DFT results

[PBE0] orthorhombic Se5Th2 [Pbcn]: cell length a = 7.993 Å, b-axis lattice constant = 10.670 Å, unit cell dimension c = 8.018 Å [observed: a = 7.922, b = 10.716, c = 7.938 Å (diffraction, on the paper's own axes)]
[r2SCAN+rVV10] Li2In2GeS6 [Cc]: cell length a = 12.209 Å, b-axis lattice constant = 7.078 Å, unit cell dimension c = 12.166 Å, angle between the a and c axes = 110.27 deg [observed: a = 12.165, b = 7.084, c = 12.131 Å (single crystal, 296 K, single-crystal diffraction, on the paper's own axes)]
[rev-vdW-DF2] LaCuOTe [P4/nmm]: cell length a = 4.171 Å, unit cell dimension c = 9.286 Å [observed: a = 4.178 Å (single crystal, 153 K, single-crystal X-ray diffraction)]
[LAK] orthorhombic Bi2I4O13 [P212121]: cell length a = 5.823 Å, b-axis lattice constant = 12.545 Å, unit cell dimension c = 17.112 Å [observed: a = 5.683, b = 12.394, c = 16.849 Å (163 K, diffraction, on the paper's own axes)]
[HSE06+D3] columbite MgNb2O6: cell length a = 14.095 Å, b-axis lattice constant = 5.646 Å, unit cell dimension c = 4.982 Å [observed: a = 14.188, b = 5.7, c = 5.033 Å (diffraction, on the paper's own axes)]
[GGA-PBEsol] Fe2MnGa [Fm-3m]: cell length a = 5.615 Å
[HSE06+D3] α-BeO: cell length a = 2.666 Å, unit cell dimension c = 4.327 Å [observed: a = 2.7 Å (hP4)]
[r2SCAN+D4] orthorhombic PSi [Cmc21]: cell length a = 3.514 Å, b-axis lattice constant = 20.482 Å, unit cell dimension c = 13.855 Å [observed: a = 3.526, b = 20.563, c = 13.666 Å (293 K, diffraction, on the paper's own axes)]
[optB86b-vdW] CdI2-type CoI2: cell length a = 3.865 Å, unit cell dimension c = 6.272 Å [observed: a = 3.96, c = 6.65 Å (CdI2 type)]
[B3LYP] tetragonal ClMoNa3O4 [P4/nmm]: cell length a = 7.544 Å, unit cell dimension c = 5.389 Å [observed: a = 7.494, c = 5.341 Å (296 K, diffraction)]
[B3LYP] α-Ag3O4V: cell length a = 11.143 Å, b-axis lattice constant = 5.147 Å, unit cell dimension c = 10.341 Å, angle between the a and c axes = 118.18 deg [observed: a = 10.176, b = 4.978, c = 10.214 Å (single crystal, 100 K, single-crystal X-ray diffraction, on the paper's own axes)]
[revPBE] orthorhombic Cl4CuRb2 [Cmce]: cell length a = 16.005 Å, b-axis lattice constant = 7.650 Å, unit cell dimension c = 7.650 Å [observed: a = 15.534, b = 7.197, c = 7.187 Å (diffraction, on the paper's own axes)]